Compound; Symmetry; Theory; Result; measured
OZr3; #167; rev-vdW-DF2; electronic density of states near the Fermi level (within about 0.2 eV) 0.440 states/eV per atom; -
Cl4KPdRb; #47; DD-r²SCANH; calculated band gap 5.63 eV; -
EuGe2-type CaSi2; #164; DFT (PBEsol); mean atomic volume 20.8 Å³ per atom; volume 22.25 Å³/atom (diffraction)
AgAu2Zn; #123; MACE-MPA-0 (machine-learned potential); bulk modulus 104 GPa; -